crystal; symmetry; system; method; remark; result; expt.
NiO; -; sheet, +1.6% uniaxial strain in its plane, at right angles to a shortest lattice vector; GGA-PBE; -; "density of states within about 0.2 eV of the Fermi level 0.648 states/eV per atom; spin polarisation near the Fermi level -46.42 %; largest spin moment on one atom 0.971 μB; energy relative to the unstrained cell 2.346 meV/atom; uniaxial stress, positive in tension 1.436 N/m"; -
BaAlGe; P-6m2; +2.25% (0001) biaxial strain; GGA-PBEsol; without LO-TO splitting; highest zone-center phonon 309 cm-1; -
Cd2GaNbO6; P4/mmm; -; GGA-PBE; -; "density 6.515 g/cm³; mean distance to the nearest neighbour 2.086 Å; lattice constant a 3.948 Å; lattice constant c 7.907 Å; mean distance from the Cd site to its 12 nearest neighbours 2.811 Å"; -
Sr2ZrTiO6; I4/m; -; GGA-PBE; doubtful; hole mass (harmonic mean over directions) 1.909 m_e; -
Pb3HfZr2S9; Cmmm; -; GGA-PBEsol; -; electron effective mass 0.29 m_e; -
Ag2ZnC4N4S4; C2/c; uniaxial strain ∥ [100]: +1.5%, transverse dimensions constant; GGA-PBEsol; -; "mean distance to the nearest neighbour 1.528 Å; shortest distance from C to its first shell of neighbours 1.176 Å; longest distance from C to its first shell of neighbours 1.178 Å"; -
Ta3VS10; P4mm; P = 1 GPa; SevenNet-0 (machine-learned potential); -; volume 32.6 Å³/atom; -
ordered Mg0.5Zn0.5O; P3m1; -; rSCAN; -; computed smallest direct gap 2.321 eV; Mg0.5Zn0.5O (alloy, P63mc): band gap 4.5 eV (film)
ordered Nb0.5Ta0.5C; R-3m; -; GGA-PBEsol; -; "density of states within about 0.2 eV of the Fermi level 0.335 states/eV per atom; mean Fermi velocity 7.514 10⁵ m/s"; -
bismuth manganite; R3; -; MACE-MPA-0 (machine-learned potential); "not the ground state; doubtful"; volume 12.8 Å³/atom; -
Pb2HfZrO6; I4mm; -; GGA-PBEsol; -; formation energy -2.54 eV/atom; -
iron diboride; Pnma; -1% (010) biaxial strain; GGA-PBEsol; -; lowest optical phonon at the zone centre (negative if imaginary) 255.1 cm⁻¹; -
Ta3W4Ag; Pm; +0.5% uniaxial strain along [010]; GGA-PBEsol; -; computed band gap 0.00 eV; -
ordered W0.5Mo0.5Co3; P-6m2; uniaxially strained by +2% along [0001]; GGA-PBE; -; "density of states within about 0.2 eV of the Fermi level 0.757 states/eV per atom; spin polarisation near the Fermi level -7.03 %; largest spin moment on one atom 0.404 μB; energy relative to the unstrained cell 6.078 meV/atom; uniaxial stress, positive in tension 8.343 GPa"; -
MgSnZn2O4; P-42m; uniaxially strained by -1.6% along [001]; GGA-PBEsol; -; computed smallest direct gap 0.913 eV; -
W3GeSi5; Cm; -; revTPSS; doubtful: it includes the strain energy of another functional's geometry; formation energy -0.43 eV/atom; -
wurtzite magnesium oxide; P63mc; -; r²SCAN; -; volume 11.8 Å³/atom; MgO (Fm-3m): volume 9.35 Å³/atom (300 K, diffraction)
ordered CGe0.5Si0.5; C2/m; -; PET-OMAD-S (machine-learned potential); -; volume 11.8 Å³/atom; -
HfPtSe4; P2/m; -1.5% (100) biaxial strain; rev-vdW-DF2; -; "energy relative to the unstrained cell 3.957 meV/atom; mean in-plane stress, positive in tension -1.795 GPa"; -
TaNb5N6; Pmm2; -; PET-OMat-S (machine-learned potential); -; lowest optical phonon at the zone centre (negative if imaginary) 143.4 cm⁻¹; -
cubic perovskite CaMoO3; Pm-3m; P = 12 GPa; r²SCAN; -; density of states within about 0.2 eV of the Fermi level 0.324 states/eV per atom; -
Pb2BiTaO6; Amm2; +2.4% biaxial strain in the (001) plane; GGA-PBE; -; "longest distance from Ta to its first shell of neighbours 1.953 Å; strain normal to the (001) plane -4.493 %"; -
InBN2; Cmm2; -; rev-vdW-DF2; -; volume 14.1 Å³/atom; -
PdCo3Si2; P-3m1; P = 3 GPa; GGA-PBEsol; -; computed band gap 0.00 eV; -